Computed values

intermetallic CoPd$_{2}$Ni (P$\bar{6}$m2), Pt substitutional on Ni, substituted fraction x = 1/9 | r²SCAN | density of states within about 0.4 eV of the Fermi level 0.987 states/eV per atom | spin polarisation near the Fermi level -70.98 % | net spin moment of the cell 31.96 μB | largest spin moment on one atom 2.232 μB
Y$_{6}$SiTe$_{3}$Se$_{2}$ (C2/m) | LDA | density of states within about 0.4 eV of the Fermi level 0.413 states/eV per atom
calcium iridium rhodium germanide (Ca$_{2}$IrRhGe$_{4}$) (Amm2) | mBEEF | density of states within about 0.4 eV of the Fermi level 0.407 states/eV per atom
titanium zinc nitride (Ti$_{2}$ZnN) (P6$_{3}$/mmc), Hg substitutional on Zn, Hg doping level: 12.5% | LDA | density of states within about 0.4 eV of the Fermi level 0.555 states/eV per atom
TaIr2 (Pnma), Nb substituting for Ta, 1 in 8 | r²SCAN | density of states within about 0.4 eV of the Fermi level 0.513 states/eV per atom
TiFe4In (F-43m), neutral Ti vacancy, 24-atom cell | MGGAC (remark: doubtful) | density of states within about 0.4 eV of the Fermi level 0.725 states/eV per atom | spin polarisation near the Fermi level -34.17 % | net spin moment of the cell 36.28 μB | largest spin moment on one atom 2.670 μB
B1 scandium monosulfide, B substitutional on S, B doping level: 12.5% | HSE12s | density of states within about 0.4 eV of the Fermi level 0.300 states/eV per atom
intermetallic Pd$_{8}$ZnIn$_{2}$ (C2/m) | r²SCAN+SOC | density of states within about 0.4 eV of the Fermi level 0.433 states/eV per atom
TiNbCAs (P-6m2), P substituting for As (next to 6 Ti), 1 in 8 | PBEsol | density of states within about 0.4 eV of the Fermi level 0.345 states/eV per atom
intermetallic PtCu$_{3}$Zn$_{4}$ (Pmma) | PBEsol | density of states within about 0.4 eV of the Fermi level 0.294 states/eV per atom
intermetallic Mo$_{2}$Zn$_{9}$Al$_{3}$ (P$\bar{3}$m1), neutral antisite Al on the Mo sublattice, 42-atom supercell | r²SCAN | density of states within about 0.4 eV of the Fermi level 0.234 states/eV per atom
lanthanum hafnium germanide (LaHfGe$_{3}$) (P6$_{3}$/mmc), neutral He in an interstitial position, 30-atom supercell | r²SCAN+SOC | density of states within about 0.4 eV of the Fermi level 0.236 states/eV per atom
hafnium zirconium iridium antimonide (HfZr$_{3}$Ir$_{4}$Sb$_{4}$) (P$\bar{4}$2m) | LDA | density of states within about 0.4 eV of the Fermi level 0.324 states/eV per atom | energy of mixing from HfIrSb and ZrIrSb in the P-42m structure -13.88 meV/atom
U4PdPt3Au16 (P-43m) | r²SCAN | density of states within about 0.4 eV of the Fermi level 0.720 states/eV per atom | spin polarisation near the Fermi level 39.45 % | largest spin moment on one atom 2.537 μB
titanium tantalum niobium carbide (Ti$_{2}$TaNbC$_{4}$) (Pmmm), neutral antisite Nb on the Ta sublattice, 32-atom supercell | r²SCAN | density of states within about 0.4 eV of the Fermi level 0.267 states/eV per atom
intermetallic V$_{5}$Pt$_{4}$Pd (P4/mmm), Au substitutional on Pt (site 2 of 2), Au doping level: 12.5% | r²SCAN | density of states within about 0.4 eV of the Fermi level 0.836 states/eV per atom
Hf$_{4}$ZrSe$_{5}$Te$_{5}$ (P3m1), neutral Se vacancy defect (site 3 of 5), 45-atom supercell | optB86b-vdW | density of states within about 0.4 eV of the Fermi level 0.342 states/eV per atom
In$_{4}$GeS$_{3}$ (Pmmn), Sn substitutional on Ge, substituted fraction x = 1/4 | HSE06 | density of states within about 0.4 eV of the Fermi level 0.205 states/eV per atom
tin germanide (SnGe) (Cm), neutral Li in an interstitial position, 36-atom supercell | PBEsol | density of states within about 0.4 eV of the Fermi level 0.160 states/eV per atom
barium gallium aluminum germanide (Ba$_{2}$Ga$_{3}$Al$_{4}$Ge) (P$\bar{4}$m2) | r²SCAN+D3(BJ) (remark: doubtful) | density of states within about 0.4 eV of the Fermi level 0.195 states/eV per atom
Ba5Mg4Au4 (P-1) | rMS-RPBEl | density of states within about 0.4 eV of the Fermi level 0.745 states/eV per atom
intermetallic Y$_{2}$Ir$_{3}$Rh (R$\bar{3}$m) | PBEsol+SOC | density of states within about 0.4 eV of the Fermi level 0.741 states/eV per atom
TaW3S4Se4 (Imm2), neutral Ta interstitial, 24-atom cell | vdW-DF3-opt1 | density of states within about 0.4 eV of the Fermi level 0.287 states/eV per atom
hafnium zirconium niobium nitride (HfZrNb$_{2}$N$_{4}$) (P$\bar{6}$m2), neutral N vacancy defect (next to 3 Nb and 3 Zr), 32-atom supercell | HSE06 | density of states within about 0.4 eV of the Fermi level 0.299 states/eV per atom
intermetallic AgCu$_{4}$In (F$\bar{4}$3m), neutral antisite Ag on the Cu sublattice, 24-atom supercell | r²SCAN | density of states within about 0.4 eV of the Fermi level 0.331 states/eV per atom
intermetallic CaMgLa$_{4}$Zn$_{6}$ (I4/mmm) | PBEsol | density of states within about 0.4 eV of the Fermi level 0.797 states/eV per atom | highest zone-centre vibration of the computed cell 200.9 cm⁻¹ | energy of mixing from CaLa2Zn3 and MgLa2Zn3 in the P4/mmm structure -2.819 meV/atom
Co2B (I4/mcm) | r²SCAN | density of states within about 0.4 eV of the Fermi level 0.657 states/eV per atom | spin polarisation near the Fermi level -60.71 % | largest spin moment on one atom 1.398 μB [expt.: ordered moment 0.81 μB (single crystal, for Co, magnetometry)]
intermetallic IrPd$_{7}$ (Fm$\bar{3}$m) | HSE06 | density of states within about 0.4 eV of the Fermi level 1.145 states/eV per atom
CrPdAu2 (P4/mmm), neutral Pd-on-Au antisite, 32-atom cell | vdW-DF2 | density of states within about 0.4 eV of the Fermi level 0.714 states/eV per atom | spin polarisation near the Fermi level 78.48 % | net spin moment of the cell 32.57 μB | largest spin moment on one atom 3.538 μB
strontium bismuth oxide (Sr$_{3}$BiO$_{6}$) (R$\bar{3}$), Ba substitutional on Sr (site 2 of 2), Ba doping level: 8.33% | optPBE-vdW | density of states within about 0.4 eV of the Fermi level 1.132 states/eV per atom
hafnium niobium vanadium nitride (HfNb$_{2}$V$_{3}$N$_{6}$) (P3m1), neutral antisite Hf on the Nb sublattice (site 2 of 2), 48-atom supercell | r²SCAN+SOC | density of states within about 0.4 eV of the Fermi level 0.363 states/eV per atom
intermetallic BaAg$_{2}$Sn$_{2}$ (I4/mmm) | HSE06 | density of states within about 0.4 eV of the Fermi level 0.334 states/eV per atom